When tetragonal VNi in P4/mmm, #123 is calculated with PET-OMat-S (machine-learned potential) (remark: without LO-TO splitting), the highest Γ-point phonon frequency is 276 cm-1.
We ran PBEsol on orthorhombic Cs$_2$SeF$_2$Br$_3$Cl in Fmm2, #42 (remark: doubtful: the cell and its end members may not have kept one structure) and found that its mixing enthalpy with respect to I4/mmm Cs$_2$SeF$_2$Cl$_4$ and I4/mmm Cs$_2$SeF$_2$Br$_4$ is 2.196 meV/atom.
We ran HSE06 on tetragonal CdHg$_2$ZnTe$_4$ in I-4, #82 and found that its ΔH$_f$ is -0.44 eV per atom.
When tetragonal CsNa$_2$SbO$_4$ in I-42m, #121 is calculated with HSE06, the calculated E$_g$ is 4.26 eV.
We ran PBEsol on ZrTiSi in P4/nmm (remark: without LO-TO splitting) and found that its highest Γ-point phonon frequency is 357 cm-1.
When alpha-quartz SiO2 in P3221 (+1% uniaxial strain along [0001]) is calculated with GAM, the calculated smallest direct gap is 6.043 eV. Measurements on unstrained SiO2 (P42/mnm) find an optical gap of 8.75 eV (single crystal, 290 K, optical absorption threshold).
When orthorhombic Y$_2$Ni$_2$Ga in Immm, #71 (+0.75% biaxial strain in the (001) plane) is calculated with PBEsol (remark: without LO-TO splitting), the highest Γ-point phonon frequency is 206 cm-1.
When tetragonal Fr$_2$CsH$_3$ in I4/mmm, #139 (on the lattice of Fr2RbH3) is calculated with PBEsol (remark: without LO-TO splitting), the highest Γ-point phonon frequency is 623 cm-1.
When monoclinic W$_3$SiGe$_5$ in C2, #5 is calculated with HSE06, the mean atomic volume is 14.7 Å³ per atom.
We ran r2SCAN on BeTe in P42/mnm (-2% uniaxial strain along [110]) and found that its a is 6.845 Å, its lattice constant c is 4.025 Å, its density is 4.813 g/cc, its mean nearest-neighbor separation is 2.425 Å, its d$_{min}$(Be–first shell) is 2.421 Å and its longest Be bond length in the first coordination shell is 2.471 Å. As measured, unstrained BeTe (F-43m) has a density of 5.09 g/cm³.
We ran HSE06 on tetragonal Co$_3$GaAl$_2$ in P4/mmm, #123 and found that its calculated E$_g$ is 0.00 eV.
We ran vdW-DF3-opt1 on tetragonal Fe$_2$SnGe in P4/mmm, #123 and found that its electronic DOS in a window of about ±0.2 eV centered on the Fermi energy is 0.631 states/eV per atom, its Hill shear modulus is 52.83 GPa, its Young's modulus (Voigt–Reuss–Hill average) is 144.4 GPa, its elastic modulus C$_{11}$ is 246.9 GPa, its elastic modulus C$_{12}$ is 172.2 GPa and its elastic modulus C$_{13}$ is 121.4 GPa.
We ran GW (G0W0 from r²SCAN) on trigonal Te in P3$_1$21, #152 and found that its calculated smallest direct gap is 1.098 eV. When Te (P3121) is measured, the band gap is 0.33 eV.
When tetragonal ScZrLiZn in P4mm, #99 is calculated with MACE-MPA-0 (machine-learned potential) (remark: doubtful: it relaxed to a cell whose proportions differ from the given one's by over 8%), the lowest optical-branch frequency at the BZ center (negative for an imaginary mode) is 114.6 cm-1.
We ran LDA on trigonal HfSeTe in P-3m1, #164 and found that its electronic DOS in a window of about ±0.2 eV centered on the Fermi energy is 0.271 states/eV per atom.
When MgZnO2 in P4/mmm (+1.5% uniaxial strain along [110]) is calculated with PBEsol, the calculated smallest direct gap is 2.734 eV. Experiment gives MgZnO2 (alloy, P63mc) a band gap of 4.5 eV (film).
When cubic Ca$_3$MgN in Pm-3m, #221 is calculated with PBEsol, the electronic DOS in a window of about ±0.2 eV centered on the Fermi energy is 0.711 states/eV per atom, the Hill shear modulus is 30.34 GPa, the Young's modulus (Voigt–Reuss–Hill average) is 74.40 GPa, the elastic modulus C$_{11}$ is 81.19 GPa, the elastic modulus C$_{12}$ is 27.27 GPa and the elastic modulus C$_{44}$ is 32.84 GPa.
We ran HSE06+BSE on alpha-ZrNCl and found that its E$_B$ of the lowest-lying direct exciton is 0.399 eV and its lowest bright exciton energy is 2.531 eV.
We ran PBEsol on tetragonal ZrTaRu$_2$ in P4/mmm, #123 and found that its lowest optical-branch frequency at the BZ center (negative for an imaginary mode) is 103.9 cm-1.
When monoclinic SrCaBi$_4$O$_8$ in Cm, #8 (-1.2% biaxial strain in the (100) plane) is calculated with rVV10, the energy relative to the unstrained structure is 1.274 meV/atom and the mean biaxial stress (tension positive) is -0.934 GPa.
When Co2Ni2GeTi in P4mm is calculated with PBEsol, the mean atomic volume is 11.9 Å³ per atom.
When fcc Ag (+2% uniaxial strain along [110], other dimensions held) is calculated with LDA, the electronic DOS in a window of about ±0.2 eV centered on the Fermi energy is 0.259 states/eV per atom, the average Fermi velocity is 14.29 10⁵ m/s, the direction-averaged Drude plasma frequency is 9.306 eV, the directionally averaged resistivity–mean free path product is 8.226 10⁻¹⁶ Ω m², the energy relative to the unstrained structure is 3.491 meV/atom and the applied uniaxial stress (σ > 0 for tension) is 3.776 GPa. In the lab, unstrained Ag (Fm-3m) shows a plasma energy of 9.01 eV (from infrared optical properties).
We ran PBEsol on cubic LiAgS in F-43m, #216 and found that its density is 4.751 g/cc, its mean nearest-neighbor separation is 2.555 Å, its a is 5.899 Å and its mean distance d$_{avg}$ of the 4 nearest atoms from the S site is 2.555 Å.
When monoclinic Mo$_3$S$_2$Se$_3$Te in Cm, #8 is calculated with r²SCAN+D3(BJ) (remark: doubtful), the electron effective mass is 0.62 mₑ.
When MgGa2PbN4 in I-42m is calculated with r²SCAN+rVV10, the mean atomic volume is 13.0 Å³ per atom.
When rhombohedral NiCrF$_6$ in R-3, #148 is calculated with PBEsol, the magnetic moment is 0.00 μ_B/atom.
When tetragonal SrRuRhAs$_2$ in I-4m2, #119 is calculated with r2SCAN, the ΔH$_f$ is -0.87 eV per atom.
When rhombohedral SrPbF$_6$ in R-3m, #166 is calculated with PBEsol+U, the electron effective mass is 0.59 mₑ.
We ran r²SCAN-L on tetragonal ZrGaAl$_2$ in I4/mmm, #139 and found that its mean atomic volume is 17.4 Å³ per atom.
When Cu3AsSe4 in P-43m (at 0.5 GPa) is calculated with LDA, the mean atomic volume is 21.1 Å³ per atom.
We ran HSE06 on rhombohedral MgCd$_2$Zn$_3$O$_6$ in R3, #146 and found that its electron effective mass is 0.25 mₑ.
We ran r2SCAN on hcp Cd in P6$_3$/mmc, #194 (-2.25% uniaxial strain along [11-20]) (remark: doubtful: the k-mesh, or the interpolation on it, may be too coarse) and found that its energy relative to the unstrained structure is -1.172 meV/atom and its applied uniaxial stress (σ > 0 for tension) is -0.994 GPa.